Q: What does PET-OMat-S (machine-learned potential) give for CdSn3S4 in #123 (remark: without LO-TO splitting)?
A: The highest-frequency Γ mode without LO–TO splitting is 230 1/cm.

Q: What does DFT-r2SCAN give for Ga3Al2P2Sb3 in #160 (remark: without LO-TO splitting)?
A: The highest-frequency Γ mode without LO–TO splitting is 424 1/cm.

Task: estimate the rVV10 result for delta-Sb2Te (biaxially strained by +1% in the (0001) plane) (remark: without LO-TO splitting).
Answer: highest-frequency Γ mode without LO–TO splitting 159 1/cm
In experiments on Sb2Te (P-3m1), the highest zone-centre phonon is 162 cm⁻¹ (film, Raman at room temperature).

Task: estimate the SevenNet-l3i5 (machine-learned potential) result for stannite-type copper cadmium tin selenide (remark: without LO-TO splitting).
Answer: highest-frequency Γ mode without LO–TO splitting 213 1/cm

Task: estimate the MACE-MPA-0 (machine-learned potential) result for PtNi2Ga in I-4m2 (remark: without LO-TO splitting).
Answer: highest-frequency Γ mode without LO–TO splitting 219 1/cm

Q: What does DFT-r2SCAN give for TiNb2Al9 in #69 (remark: without LO-TO splitting)?
A: The highest-frequency Γ mode without LO–TO splitting is 385 1/cm.

Task: estimate the N12 result for CsRbPdH2 in #160 (remark: without LO-TO splitting).
Answer: highest-frequency Γ mode without LO–TO splitting 1684 1/cm

Q: What does DFT-PBEsol give for FeSi in Pm-3m (at 9 GPa) (remark: without LO-TO splitting)?
A: The highest-frequency Γ mode without LO–TO splitting is 359 1/cm.
Experiment gives FeSi (cubic B20, P213) at ambient pressure a highest zone-centre phonon of 436 cm⁻¹ (Raman scattering).